DFT results

According to PBE0@PBE, a 2D form of GaInSeTe (bilayer, one layer rotated by 180°, Se directly above In) has a calculated E_gap of 1.45 eV. According to PBE+D3(BJ), a 2D form of GaTe (two stacked monolayers, same orientation, tellurium over hollow sites) has a calculated E_gap of 0.89 eV. According to SCAN, a 2D form of ZnSnSe2 (parallel bilayer, Se-on-Se stacking) has a calculated E_gap of 0.65 eV. According to HSE06@PBE, MgCdTe2 in P-4m2 has a calculated E_gap of 2.26 eV. According to LDA, a sheet of ZrTe2 (two layers, turned 180°, Te over Te) has a calculated E_gap of 0.00 eV. At the HSE06@PBE level, Zn4S2TeSe in P-4m2 (superlattice period 2 + 2) shows a calculated E_gap of 1.97 eV. According to PBE+D3(BJ), a 2D form of ZrSSe (bilayer, one layer rotated by 180°, S directly above Zr) has a calculated E_gap of 0.51 eV. According to r2SCAN+D3(BJ), HfSTe in C2/m has a calculated E_gap of 0.00 eV. Experiment gives TiHfO4 (orthorhombic, Pbcn) an optical gap of 3.42 eV (film, annealed, indirect allowed transition, XPS Hf:Ti 0.38:0.62, optical absorption). At the PBEsol level, TiHfO4 in I-4m2 (superlattice period 1 + 1) shows a calculated E_gap of 2.26 eV. At the LDA+U level, LaGeSn in I-4m2 shows a calculated E_gap of 0.00 eV. According to r2SCAN+D3(BJ), a 2D form of GaInS2 (parallel bilayer, S-on-S stacking) has a calculated E_gap of 1.94 eV. At the PBE+D3(BJ) level, CdHg2Zn3S6 in Cm shows a calculated E_gap of 0.74 eV. At the PBEsol level, NbTaY2O8 in P-4m2 (superlattice period 1 + 1) shows a calculated E_gap of 1.76 eV. At the rev-vdW-DF2 level, a 2D form of CdSiSeTe2 (bilayer, 180° twist, Te on top of Te) shows a calculated E_gap of 0.00 eV. According to HSE06@PBE, SnGeC2 in P6_3mc has a calculated E_gap of 2.05 eV. According to PBEsol, Zn2Cd2TeSe2S in R3m (superlattice period 2 + 2) has a calculated E_gap of 0.27 eV. At the optB86b-vdW level, a 2D form of WSeTe (bilayer, one layer rotated by 180°, Te directly above Se) shows a calculated E_gap of 0.83 eV. At the r2SCAN+D3(BJ) level, Ca2N in R-3m shows a calculated E_gap of 0.00 eV. According to GW (G₀W₀@PBE), MoTeSe in R3m has a calculated E_gap of 0.81 eV. At the LDA (VWN) level, a 2D form of InTe (bilayer, one layer rotated by 180°, Te directly above In) shows a calculated E_gap of 0.87 eV. At the PBE0@PBE level, a 2D form of GaInSe2 (bilayer, one layer rotated by 180°, Se directly above In) shows a calculated E_gap of 2.33 eV. At the LDA level, PbSnCs2Cl6 in P4/mmm (superlattice period 2 + 2) shows a calculated E_gap of 0.91 eV. According to HSE06+D3(BJ), CeLaBr6 in P-6 (remark: doubtful) has a calculated E_gap of 3.95 eV. Experiment gives LaAlO3 (perovskite, R-3c) a band gap of 5.6 eV. According to GW (G₀W₀@PBE), cubic LaAlO3 in Pm-3m has a calculated E_gap of 4.74 eV. Experimentally, Os (P63/mmc) has a band gap of 0 eV (a metal, no gap). At the PBEsol level, hcp Os shows a calculated E_gap of 0.00 eV. At the PBE+D3(BJ) level, a 2D form of GaS (bilayer, 180° twist, S on top of S) shows a calculated E_gap of 2.25 eV. According to HSE03, AgAuY2O4 in P-6m2 has a calculated E_gap of 3.40 eV. At the PBE+D2 level, a 2D form of MoSe2 (bilayer, 180° twist, Se on top of Se) shows a calculated E_gap of 1.45 eV. At the vdW-DF2 level, a 2D form of TiS2 (parallel bilayer, S-on-S stacking) shows a calculated E_gap of 0.24 eV. According to LDA (VWN), a sheet of InGaTe2 has a calculated E_gap of 1.23 eV. At the rSCAN level, a sheet of GeBiSbS4 (two layers, parallel, S over S) shows a calculated E_gap of 0.00 eV. At the mBJ level, InScN2 in I4_1/amd shows a calculated E_gap of 2.39 eV.